Computed values

[HSE03] ordered CdS0.75Se0.25 (space group P3m1, trigonal): calculated largest eigenvalue gap in the neighborhood of the Fermi level = 1.507 eV, calculated E_LUMO − E_HOMO = 1.507 eV
[DFT-PBE] HgSe (mercury selenide) (space group P3221, trigonal), Cd_Hg, 1 of 12 replaced: calculated largest eigenvalue gap in the neighborhood of the Fermi level = 0.911 eV, calculated E_LUMO − E_HOMO = 0.911 eV; vs experiment: undoped HgSe (F-43m): band gap 0.0 eV (zero-gap material)
[DFT-PBE] magnesium metagermanate ilmenite, Ga_Mg, 1 of 8 replaced: calculated largest eigenvalue gap in the neighborhood of the Fermi level = 3.058 eV, calculated E_LUMO − E_HOMO = 0.000 eV; vs experiment: undoped MgGeO3 (Pbca): optical gap 5.68 eV (polycrystal, 295 K, diffuse reflectance)
[DFT-r2SCAN] ThOSe (thorium oxyselenide) (space group P4/nmm, tetragonal), S_Se, 1 of 8 replaced: calculated largest eigenvalue gap in the neighborhood of the Fermi level = 1.267 eV, calculated E_LUMO − E_HOMO = 1.267 eV; vs experiment: undoped ThOSe (P4/nmm): band gap 1.65 eV (single crystal, single-crystal optical absorption)
[DFT-PBE] ordered In0.8Ga0.2P0.6As0.4 (space group Cm, monoclinic), neutral P_i, 30-atom supercell: calculated largest eigenvalue gap in the neighborhood of the Fermi level = 0.312 eV, calculated E_LUMO − E_HOMO = 0.000 eV
[DFT-PBE] InYAl2N4 (space group P3m1, trigonal), neutral Va_In, 32-atom supercell: calculated largest eigenvalue gap in the neighborhood of the Fermi level = 0.316 eV
[HSE06@PBE] ordered W0.25Mo0.75Te2 (space group P-6m2, hexagonal): calculated largest eigenvalue gap in the neighborhood of the Fermi level = 1.099 eV, calculated E_LUMO − E_HOMO = 1.099 eV
[DFT-PBE] ordered Ge1.5Si1.5N4 (space group R3, rhombohedral), neutral Va_Ge, 28-atom supercell: calculated largest eigenvalue gap in the neighborhood of the Fermi level = 2.190 eV, calculated E_LUMO − E_HOMO = 0.000 eV
[DFT (LDA)] orthorhombic mercuric oxide: calculated largest eigenvalue gap in the neighborhood of the Fermi level = 1.206 eV, calculated E_LUMO − E_HOMO = 1.206 eV; vs experiment: band gap 2.15 eV (300 K)
[HSE06@PBE] MgZn4S4Se (space group Cm): calculated largest eigenvalue gap in the neighborhood of the Fermi level = 2.768 eV, calculated E_LUMO − E_HOMO = 2.768 eV
[HSEsol] ordered MoS1.25Se0.75 (space group P3m1, trigonal), neutral Va_S (site 5 of 5), 36-atom supercell: calculated largest eigenvalue gap in the neighborhood of the Fermi level = 0.414 eV, calculated E_LUMO − E_HOMO = 0.414 eV
[vdW-DF-cx] ordered Sn0.5Si0.5O2 (space group Cmmm, orthorhombic), In_Sn, +1% (001) epitaxial strain ({001} in tetragonal indexing), dopant fraction 1/4: calculated largest eigenvalue gap in the neighborhood of the Fermi level = 2.037 eV, calculated E_LUMO − E_HOMO = 0.000 eV
[DFT-r2SCAN] SnGeSi10 (space group Cm), Al substituting for Si (site 1 of 10), 1 in 30: calculated largest eigenvalue gap in the neighborhood of the Fermi level = 0.342 eV, calculated E_LUMO − E_HOMO = 0.000 eV
[PBE+D3] GaAl2As3 (space group I-4m2, tetragonal): calculated largest eigenvalue gap in the neighborhood of the Fermi level = 1.203 eV, calculated E_LUMO − E_HOMO = 1.203 eV
[HSE06@PBE] Tl2SiF6 (thallium hexafluorosilicate) (space group Fm-3m, cubic), neutral Va_F, 36-atom supercell: calculated largest eigenvalue gap in the neighborhood of the Fermi level = 4.217 eV, calculated E_LUMO − E_HOMO = 0.850 eV, total spin magnetic moment of the cell = 1 μB, highest spin magnetic moment among all atomic sites = 0.129 μB
[GFN1-xTB (tight binding)] ordered WS0.5Se1.5 (space group Pmn21, orthorhombic), neutral Va_Se (site 2 of 3), 24-atom supercell: calculated largest eigenvalue gap in the neighborhood of the Fermi level = 0.270 eV, calculated E_LUMO − E_HOMO = 0.270 eV
[HSE06@PBE] Rb2WO4 (rubidium tungstate) (space group P-1, triclinic), neutral Va_O (site 2 of 3), 28-atom supercell: calculated largest eigenvalue gap in the neighborhood of the Fermi level = 3.389 eV, calculated E_LUMO − E_HOMO = 3.389 eV
[DFT-PBE] CdInAlO4 (space group Imma, orthorhombic), Ga_Cd, 1 of 4 replaced: calculated largest eigenvalue gap in the neighborhood of the Fermi level = 1.310 eV, calculated E_LUMO − E_HOMO = 0.000 eV
[DFT-PBE] ZnCr2O4 (zinc chromite) (space group I41/amd, tetragonal), N_O, 1 of 16 replaced: calculated largest eigenvalue gap in the neighborhood of the Fermi level = 0.966 eV, calculated E_LUMO − E_HOMO = 0.120 eV
[DFT-PBEsol] ordered CuIn0.5Al0.5O2 (space group R-3m, rhombohedral), neutral Al_In, 32-atom supercell: calculated largest eigenvalue gap in the neighborhood of the Fermi level = 0.885 eV, calculated E_LUMO − E_HOMO = 0.885 eV
[DFT-PBE] WSSe (space group P-6m2, hexagonal): calculated largest eigenvalue gap in the neighborhood of the Fermi level = 0.857 eV, calculated E_LUMO − E_HOMO = 0.857 eV; vs experiment: WSSe (P3m1): optical gap 1.89 eV (film, 1 layer, 4 K, reflectance contrast and photoluminescence)
[SCAN] α-silicon nitride (space group P31c, trigonal): calculated largest eigenvalue gap in the neighborhood of the Fermi level = 5.286 eV, calculated E_LUMO − E_HOMO = 5.286 eV; vs experiment: optical gap 5.6 eV (powder, diffuse reflectance edge)
[DFT-HSE06] AlSe (aluminum monoselenide) (space group C2/m, monoclinic), neutral Se_i, 36-atom supercell: calculated largest eigenvalue gap in the neighborhood of the Fermi level = 2.422 eV, calculated E_LUMO − E_HOMO = 2.422 eV
[DFT-HSE06] NaScSe2O6 (space group Pnma): calculated largest eigenvalue gap in the neighborhood of the Fermi level = 5.359 eV, calculated E_LUMO − E_HOMO = 5.359 eV; vs experiment: optical gap 5.5 eV (298 K, UV-vis diffuse reflectance)
[DFT-PBE] In3P2As (space group P3m1, trigonal), neutral Va_In (next to 4 P), 24-atom supercell: calculated largest eigenvalue gap in the neighborhood of the Fermi level = 0.504 eV, calculated E_LUMO − E_HOMO = 0.000 eV
[r²SCAN0] InAl2P2As (space group P3m1, trigonal): calculated largest eigenvalue gap in the neighborhood of the Fermi level = 2.302 eV, calculated E_LUMO − E_HOMO = 2.302 eV
[DFT-PBEsol] HfTi3O8 (space group C2/m), Ga substituting for Ti (site 2 of 2), 8.33% Ga: calculated largest eigenvalue gap in the neighborhood of the Fermi level = 2.036 eV, calculated E_LUMO − E_HOMO = 0.000 eV
[DFT (LDA)] ordered Hf0.75Zr0.25O2 (space group P-4m2, tetragonal), neutral Va_O (site 2 of 4), 48-atom supercell: calculated largest eigenvalue gap in the neighborhood of the Fermi level = 2.950 eV, calculated E_LUMO − E_HOMO = 1.127 eV
[DFT-PBEsol] Mo3SeS5, two-dimensional crystal: calculated largest eigenvalue gap in the neighborhood of the Fermi level = 1.772 eV, calculated E_LUMO − E_HOMO = 1.772 eV
[r²SCAN+rVV10] SiO2 (silica) (space group I4/mcm, tetragonal): calculated largest eigenvalue gap in the neighborhood of the Fermi level = 5.358 eV, calculated E_LUMO − E_HOMO = 5.358 eV; vs experiment: SiO2 (quartz, P3121): band gap 9.0 eV (approximate)
[DFT-PBEsol] ordered Al1.5Ga0.5O3 (space group R3, rhombohedral), neutral Va_O (site 1 of 2), 40-atom supercell: calculated largest eigenvalue gap in the neighborhood of the Fermi level = 2.958 eV, calculated E_LUMO − E_HOMO = 2.958 eV; vs experiment: Al1.5Ga0.5O3 (alloy, R-3c): band gap 7.88 eV (film, XPS energy-loss onset)
[DFT-PBEsol] ordered Cd0.5Zn0.5Te (space group R3m, rhombohedral), Al_Cd, 25% Al doping: calculated largest eigenvalue gap in the neighborhood of the Fermi level = 0.721 eV, calculated E_LUMO − E_HOMO = 0.000 eV